Simulation summary

## hexagonal Sr2(CN2)F2 (P63/mmc), (0001) surface
r²SCAN+rVV10 results
electron affinity (semilocal DFT): 1.28 eV
E_vac − E_VBM (semilocal DFT): 5.30 eV

## Nb4V12Au8C11 (P3m1)
r2SCAN meta-GGA results
theoretical energy band gap: 0.00 eV

## orthorhombic Ta2Te2O11 (Pnma), neutral missing O atom (V_O)
r2SCAN meta-GGA results
total magnetic moment difference (cell with one vacancy minus perfect cell): 0.00 μ_B

## CeMn26Co27 (Pm-3m)
r2SCAN meta-GGA results
shear modulus: 114 GPa
Young's modulus E: 287 GPa

## monoclinic Sn5O6 (Cc)
r2SCAN meta-GGA results
magnetic moment per atom: 0.00 Bohr magnetons per atom

## rhombohedral IrPd6Pt18Cu7 (R32)
r2SCAN meta-GGA results
bulk modulus B: 233 GPa

## tetragonal Cs4TeO5 (I4)
HSE06 hybrid DFT results
theoretical lowest direct bandgap: 3.62 eV

## trigonal NaNb3N4 (P-3m1), (0001) surface, slab: large
learned potential, on a structure that it relaxed and DFT didn't results
E_ads of CO (MLIP energy and geometry, no DFT relaxation): -1.76 eV

## triclinic CuMg4O5 (P-1)
r²SCAN+U results
calculated density: 4.28 g/cm^3
energy relative to competing phases: 33 meV/atom

## monoclinic ordered Hf2IrPdSnSb0.5As0.5 (C2), (20-1) surface
r2SCAN meta-GGA results
remark: may be polar
surface energy γ: 1.86 J/m^2

## monoclinic Ba2Ca2MgSi2N6 (C2/c)
r²SCAN+U ΔSCF, scaled to measurement results
estimated energy of the first Ce³⁺ 4f–5d absorption band: 1.79 eV

## GeS (P21/c)
r²SCAN+rVV10 results
average volume per atom: 21.5 Å3/atom
experiment: GeS (Pnma): volume = 20.48 Å³/atom (diffraction)

## orthorhombic SrTi3O7 (Cmce)
r2SCAN meta-GGA results
formation energy: -3.35 eV/atom

## monoclinic Rb7Ce3GdMnS12 (C2)
r²SCAN+rVV10 results
shear modulus: 20 GPa
Young's modulus E: 51 GPa

## monoclinic BeSiAs2 (P21), (101) surface
r2SCAN meta-GGA results
remark: may be polar
surface energy γ: 0.81 J/m^2

## rhombohedral dicalcium ferrite (Ca2Fe2O5) (R-3m), transition: Néel
HSE06 fit to orders results
Weiss temperature θ from exchange constants fitted to HSE06 spin-configuration energies: -643 K
experiment: Ca2Fe2O5 (Pnma): Curie-Weiss temperature = -615 K